DFT results

| Crystal | Symmetry | experiment | Functional | Bulk modulus B [GPa] |
|---|---|---|---|---|
| CrTi2N3 | Immm, orthorhombic | - | DFT (r2SCAN) | 275 |
| Y2MnSi4 | Amm2, orthorhombic | - | DFT (r2SCAN) | 83 |
| Mg3V2O8 | Cmce | - | DFT (r2SCAN) | 121 |
| LaMnSi | P4/nmm, tetragonal | - | DFT (r2SCAN) | 61 |
| CsW2ReTe3 | P21/m, monoclinic | - | r²SCAN+rVV10 | 32 |
| ScRh2Ga | Fm-3m | - | DFT (r2SCAN) | 182 |
| L12 VPd3 | - | VPd3 (I4/mmm): bulk modulus = 180.3 GPa (ultrasonic sound velocities at 10 MHz) | DFT (r2SCAN) | 185 |
| ZnBe3Te4 | I-42m | - | r²SCAN+rVV10 | 59 |
| TiTaNbMo2Tc2 | Pnma, orthorhombic | - | DFT (r2SCAN) | 241 |
| LiB22N22 | C2/m, monoclinic | - | r²SCAN+D4 | 145 |
| Fe5O8 | C2/m, monoclinic | - | r²SCAN+U | 162 |
| CoNbO4 | I41md | - | DFT (r2SCAN) | 238 |
| ScNbC2 | R-3m, rhombohedral | - | DFT (r2SCAN) | 235 |
| Ba2Y2Ni4Ir3 | C2/m, monoclinic | - | DFT (r2SCAN) | 39 |
| GeV2O7 | Pa-3, cubic | - | r²SCAN+U | 61 |
| Na2Si7As6 | C2/m, monoclinic | - | r²SCAN+rVV10 | 37 |